DFT results

[PET-OMat-S (machine-learned potential)] niobium molybdenum sulfide (NbMo3S8) (P-6m2), neutral native sulfur interstitial, relative to the pure elements, supercell of 36 atoms (remark: doubtful: it includes the strain energy of another functional's geometry): E_form = 2.7 eV
[DFT (PBEsol)] Bi1 La1 O1 Te2 (Cmme), substitutional arsenic impurity at the tellurium site (5-fold site), 1/12 substitution: a-axis length = 5.978 angstrom, unit-cell edge length b = 5.991 angstrom, cell length c = 15.72 angstrom, average distance from the dopant atom to the nearest neighboring atom = 2.632 angstrom, per-atom volume change ΔV/V_0 = -1.039 %
[DFT (PBE)] Sr3In intermetallic (Fm-3m): VRH Poisson's ratio = 0.303
[DFT (PBE)] wurtzite SiGe (P63mc), (11-20) surface, 5.9 Å film, hydrogen-capped: theoretical band-gap energy = 2.2 eV; vs experiment: Si0.5Ge0.5 (alloy, amorphous): optical gap 1.43 eV (film, hydrogenated a-Si,Ge:H, about 50 at.% Ge, magnetron sputtered, Tauc plot)
[PBE+D3(BJ)] Cl2 Nb1 S2 (C2/m), 2D form, 1L: energy of cleavage = 0.3 J/m²
[DFT (PBE)] F1 I1 Pb1, substitutional gold impurity at the lead site in a sheet, biaxial ε_∥ = +1.5%, doping level 1 in 8: a-axis length = 4.279 angstrom, separation of the outermost nuclei along the surface normal = 6.430 angstrom, average bond length at the dopant site (4 nearest neighbors) = 2.804 angstrom, relative change in area per atom = 0.000 %
[DFT (PBEsol)] PtNi6 intermetallic (C2/m), (100) slab, film thickness 15.0 Å: work function = 4.8 eV
[r2SCAN meta-GGA] Cu3SbSe4 (I-42m), (100) surface, 8.6 Å film: work function = 5.2 eV
[SevenNet-0+D3(BJ) (machine-learned potential)] indium gallium selenide (InGaSe2) (P3m1), 2D form, 1L: energy of cleavage = 0.3 J/m²
[r2SCAN meta-GGA] tantalum niobium nitride (Ta2NbN3) (R32), neutral vacant tantalum site, calculated in a cell of 24 atoms: average displacement of first-nearest-neighbor atoms away from the defect site = 0.116 angstrom, largest displacement of a host atom = 0.121 angstrom
[DFT (PBE)] Cs2 O8 Se1 Te1 (I-4m2) (remark: doubtful: it includes the strain energy of another functional's geometry): ΔE_mix vs. I41/amd CsSeO4 and I41/amd CsTeO4 = 0.862 meV/atom
[AIREBO (force field)] C (C2/m), neutral C vacancy (site 1 of 2), 36-atom cell, from the pure elements (remark: doubtful: it includes the strain energy of another functional's geometry): E_form = 7.7 eV
[PBE+D3(BJ)] palladium platinum chloride (PdPtCl4) (Pc), 2D form, 2-layer-thick film: energy of cleavage = 0.4 J/m²
[HSE03] rutile GeO2 (P42/mnm), (100) surface, 11.1 Å film: theoretical smallest direct gap = 3.659 eV; vs experiment: bulk GeO2 (rutile, P42/mnm): band gap 4.68 eV
[DFT (PBEsol)] GeTiO3, Bi substituting for Ge in a sheet, 1 in 6: substitution energy E_sub = 1.3 eV
[r2SCAN meta-GGA] PtS2 (Pa-3), (111) surface, 10.1 Å film: VBM depth below vacuum = 6.2 eV
[PET-OMAD-S (machine-learned potential)] LiMg2Ga intermetallic (Fm-3m): atomic volume = 18 A^3/atom; vs experiment: volume 17.72 Å³/atom (diffraction)
[DFT (PBEsol)] sodium tantalum niobium oxide (Na2TaNbO6) (P4/mmm) (remark: doubtful): directionally averaged hole effective mass (harmonic mean) = 1.803 m0
[HSE06@PBE] aluminum oxide (Al2O3) (R3m): theoretical smallest direct gap = 5.707 eV; vs experiment: Al2O3 (α, R-3c): band gap 8.8 eV (300 K)
[AM05] titanium tin sulfide (TiSn2S6) (C2/m), 2D form, 2-layer-thick film: directionally averaged hole effective mass (harmonic mean) = 0.300 m0
[r2SCAN meta-GGA] tin germanide (SnGe7) (P-43m): density of states N(E) averaged over approximately E_F ± 0.4 eV = 0.038 states/eV per atom
[DFT-LDA] Ni2In3 intermetallic (P-3m1), neutral vacant indium site (11-fold site), calculated in a cell of 30 atoms: density of states N(E) averaged over approximately E_F ± 0.4 eV = 0.400 states/eV per atom
[DFT (PBE)] tetragonal Na3SbS4 (P-421c): ΔE_f = -0.8 eV/atom
[DFT (PBE)] zinc blende CdTe(110) (F-43m), film thickness 9.3 Å: conduction band minimum below the vacuum level = 3.9 eV; vs experiment: CdTe (zinc blende, F-43m): electron affinity 4.3 eV